Computed values

With PBE+U, we obtain for BaBi2Mn2O8 (R-3) a V/N of 18 Å³/atom.
With GGA-PBE, we obtain for NbWMo2 (Cmm2) (-1.5% strain applied along the [100] axis) a longest Nb–X distance (X = first-shell neighbor) of 3.264 Å and an average strain perpendicular to the loading direction of 0.377 %.
With GGA-PBE, we obtain for RuNbO4 (Cmmm) (under biaxial strain of -1.2% in the (001) plane) an electronic DOS in a window of about ±0.2 eV centered on the Fermi energy of 0.686 states/eV per atom, an electron spin polarization in an energy window around E_F of -45.61 %, a largest local spin magnetic moment μ_spin of 0.649 μ_B, a total energy per atom referenced to zero strain of 3.169 meV per atom and a mean in-plane stress σ_∥ (positive = tensile) of -1.763 GPa.
With GGA-PBEsol, we obtain for Li2TaNbO6 (Amm2) a lattice constant a of 5.618 Å, a unit-cell parameter b of 6.550 Å, a c-axis length of 7.524 Å, a mass density of 4.604 g/cc and a mean nearest-neighbour distance of 1.890 Å.
Calculations on HgZn3S3Te (Cm) (-0.75% strain applied along the [001] axis) with GGA-PBEsol yield a theoretical bandgap energy of 0.0 eV.
Calculations on HfZr3S8 (Amm2) with r²SCAN yield a V/N of 21 Å³/atom.
With GGA-PBE, we obtain for BaMn2As2 (I4/mmm) (FM) a V/N of 20 Å³/atom.
With PET-OMAD-S (machine-learned potential), we obtain for SnWS4 (Imma) (under biaxial strain of +0.5% in the (001) plane) a V/N of 22 Å³/atom.
With r²SCAN, we obtain for AgCuAl (C2/m) (under biaxial strain of -1.5% in the (001) plane) a longest Al–X distance (X = first-shell neighbor) of 2.863 Å and a strain perpendicular to the (001) plane of 2.199 %.
Calculations on TiMo3Al2C2 (P3m1) (+2% axial strain along [0001] at fixed cross-section) with MACE-MPA-0 (machine-learned potential) yield a total energy per atom referenced to zero strain of 5.304 meV per atom and a tension-positive uniaxial stress of 6.277 GPa.
With r²SCAN, we obtain for HfZrTi2O8 (Pmmm) (under biaxial strain of -1% in the (001) plane) a V/N of 11 Å³/atom.
Calculations on Mo2F5 (C2/c) with PET-OMat-S (machine-learned potential) (remark: not the ground state; doubtful: it relaxed to a cell whose proportions differ from the given one's by over 8%) yield a V/N of 17 Å³/atom.
With LDA, we obtain for B2 NiAl (Pm-3m) an electronic DOS in a window of about ±0.2 eV centered on the Fermi energy of 0.421 states/eV per atom and an average v_F of 7.349 10⁵ m/s.
Calculations on Rb2Au2I5Cl (Cm) ((100) in-plane biaxial strain of -3%, no out-of-plane cell relaxation) with HSE06@PBE yield a theoretical bandgap energy of 0.7 eV.
Calculations on Ga2AsSb (Pmm2) (under biaxial strain of -1% in the (001) plane) with GGA-PBE yield a total energy per atom referenced to zero strain of 1.577 meV per atom and a mean in-plane stress σ_∥ (positive = tensile) of -0.910 GPa.
Calculations on Ir2B3 (C2/m) (+0.75% strain applied along the [001] axis) with r²SCAN yield a longest B–X distance (X = first-shell neighbor) of 2.256 Å and an average strain perpendicular to the loading direction of -0.278 %.
Calculations on Nb2WMoO8 (C2/m) with PBE+U yield an electronic DOS in a window of about ±0.4 eV centered on the Fermi energy of 0.325 states/eV per atom, an electron spin polarization in an energy window around E_F of -36.62 % and a largest local spin magnetic moment μ_spin of 2.105 μ_B.
Calculations on Al5P2As3 (R3m) with WC yield an electron effective mass m* of 0.32 m_0.
Calculations on BiRuSc2O6 (R3) (P = 5 GPa) with GGA-PBEsol yield a V/N of 12 Å³/atom.
In the lab, unstrained PbI2 (P-3m1) shows a volume of 41.79 Å³/atom (diffraction). Calculations on 2H-PbI2 (under biaxial strain of +3% in the (0001) plane) with r2SCAN+rVV10 yield a V/N of 44 Å³/atom.
Calculations on Pb2HfTiO6 (P4/mmm) with GGA-PBEsol yield a bulk modulus of 185 GPa.
With GGA-PBE, we obtain for Pb3ZrTi2O9 (Pmm2) (under biaxial strain of -0.8% in the (001) plane) a longest O–X distance (X = first-shell neighbor) of 2.118 Å and a strain perpendicular to the (001) plane of 2.183 %.
Experiment gives GaSe (P63mc) a band gap of 2.3 eV (film, 3 layers, 77 K, scanning tunnelling spectroscopy). Calculations on δ-GaSe (+0.5% strain applied along the [11-20] axis) with HSE06@PBE yield a theoretical direct band gap of 1.643 eV.
With MACE-MPA-0 (machine-learned potential), we obtain for CSi3O8 (Cmmm) a V/N of 8 Å³/atom.